First-principles data

Formula  Space group  System  Functional  Remark  Result  experiment
TiSiC₂  P4̄m2  at 10 GPa  HSE06  -  computed bandgap energy 1.5 eV  -
Lu2AuZn  Pm  -  r²SCAN  -  crystal density 11.70 g/cm³; average nearest-neighbor distance ⟨dNN⟩ 2.884 Å; lattice constant a 3.603 Å; unit cell dimension b 4.534 Å; cell parameter along the c axis 5.463 Å; conventional unit-cell parameter β 103.2 °  -
Ru₂YGeSi  I4mm  +1% biaxial strain in the (001) plane  r2SCAN+SOC  -  V/N 17 Å³ per atom  -
NaLi3Se2  P-4m2  -  PBEsol  -  ΔHf -1.2 eV/atom  -
ordered ZnSe₀.₅Te₀.₅  P3m1  -  HSE06  -  computed bandgap energy 1.5 eV  ZnSe0.5Te0.5 (alloy, F-43m): band gap = 2.3 eV
cubic Laves phase Cr₂Zr  -  -  r²SCAN  -  DOS near EF (about ±0.4 eV) 0.770 states/eV per atom  -
Cl (chlorine)  Cmce  -  optB86b-vdW  -  minimum optical phonon frequency ω_min at the Γ point (imaginary modes negative) 43.85 cm⁻¹  -
Cd₂Mg₂SeS₃  P1  -  optPBE-vdW  -  V/N 25 Å³ per atom  -
W₂O₂IBr₃  P1  -  HSE06  -  DOS near EF (about ±0.2 eV) 0.219 states/eV per atom  -
LaNa₂O₆I  R3̄  +2% biaxial strain in the (11-20) plane, other dimensions held  AM05  -  computed minimum direct band gap 2.707 eV  -
Pt₄Mo  I4/m  -1% biaxial strain in the (001) plane  r²SCAN  -  DOS near EF (about ±0.2 eV) 0.873 states/eV per atom; strain energy 3.726 meV per atom; mean in-plane stress (negative in compression) -3.989 GPa  -
3R-tungsten disulphide  -  -1.2% uniaxial strain along [1-100]  r2SCAN+D3(BJ)  -  V/N 18 Å³ per atom  unstrained WS2 (R3m): volume = 17.74 Å³/atom (diffraction)
Sc2PtPd  Fm-3m  -  HSE06  -  computed bandgap energy 0.0 eV  -
L21 GaCo₂Fe  -  +2.4% biaxial strain in the (001) plane  optB86b-vdW  -  V/N 12 Å³ per atom  unstrained GaCo2Fe (Fm-3m): volume = 11.80 Å³/atom (diffraction)
Zr₄B₂SbS  P6̄m2  -  PBEsol  -  computed bandgap energy 0.0 eV  -
GaTlO₂Cl₂  C2/c  -  SCAN+rVV10  -  ΔHf -1.3 eV/atom  -
MgGa₂Se₄ (magnesium gallium selenide)  I4̄2m  -  PET-OMat-S (machine-learned potential)  without LO-TO splitting  highest Γ-point phonon frequency 273 cm⁻¹  -
Al₄N₃Sb  Pm  -  PBEsol  -  ΔHf -0.7 eV/atom  -
SnCu₂BaS₃Se  P1  -  PET-MAD-S 1.6 (machine-learned potential)  -  modulus of rigidity (Hill average) 18.14 GPa; Young's modulus (Voigt–Reuss–Hill average) 46.88 GPa; highest Gamma-point phonon wavenumber of the calculated cell 366.1 cm⁻¹; polycrystalline Poisson's ratio ν (Hill average) 0.292; polycrystalline longitudinal sound velocity 3.642 km s⁻¹; vt (polycrystal) 1.974 km s⁻¹  -
Al₃CoPt₂  P4/mmm  +0.75% uniaxial strain along [110]  r²SCAN  -  DOS near EF (about ±0.2 eV) 0.519 states/eV per atom; strain energy 0.438 meV per atom; uniaxial stress (tension positive) 1.257 GPa  -
ZnCo₂Y  R3m  -  PBEsol  -  magnetic moment per atom 0.5 μB/atom  -
PtBa₂H₄  I4/mmm  -  LAK  -  ΔHf -0.8 eV/atom  -
CaAg3Ge  P4mm  -  r²SCAN  -  crystal density 6.866 g/cm³; average nearest-neighbor distance ⟨dNN⟩ 2.699 Å; lattice constant a 4.254 Å; cell parameter along the c axis 5.831 Å; average distance from the Ag site to the atoms in its nearest-neighbour shell 2.834 Å  -
YHSe2  P21/m  -  PET-OMAD-S+D3(BJ) (machine-learned potential)  -  incompressibility 32 GPa  -
ordered AlW₀.₅Mo₀.₅  Fm3̄m  -  PBEsol  without LO-TO splitting  highest Γ-point phonon frequency 324 cm⁻¹  -
Pt₂FeV  P4/mmm  -  r²SCAN  doubtful  DOS near EF (about ±0.2 eV) 0.459 states/eV per atom; mean Fermi velocity ⟨vF⟩ 3.796 10⁵ m/s; spin polarisation near the Fermi level -62.39 %; largest atomic spin magnetic moment 3.117 μB  -
SnPt₄Ti₄Si₃  P4̄3m  -  r²SCAN  -  V/N 18 Å³ per atom  -
Pd₅ScSb  P4/mmm  -  PBEsol  -  DOS near EF (about ±0.2 eV) 0.209 states/eV per atom; modulus of rigidity (Hill average) 60.05 GPa; Young's modulus (Voigt–Reuss–Hill average) 159.8 GPa; elastic tensor component C11 213.7 GPa; elastic tensor component C12 119.7 GPa; elastic tensor component C13 135.2 GPa  -
Cd₃SnSSe₃  R3m  -  SevenNet-l3i5 (machine-learned potential)  without LO-TO splitting  highest Γ-point phonon frequency 203 cm⁻¹  -
In₂CaTe₄  I4/m  -  PBEsol  -  effective mass of electrons 0.25 m0  -
SnPbAgNaCl₆  R3  -  r²SCAN  -  hole effective mass mh* harmonically averaged over directions 2.594 m0; highest Gamma-point phonon wavenumber of the calculated cell 228.4 cm⁻¹; Na₂PbSnCl₆–Ag₂PbSnCl₆ mixing energy (R3 endmembers as reference) 3.412 meV per atom  -
FeSbS  Pmn21  -  HSE06  doubtful  V/N 18 Å³ per atom  FeSbS (P21/c): volume = 16.63 Å³/atom (diffraction)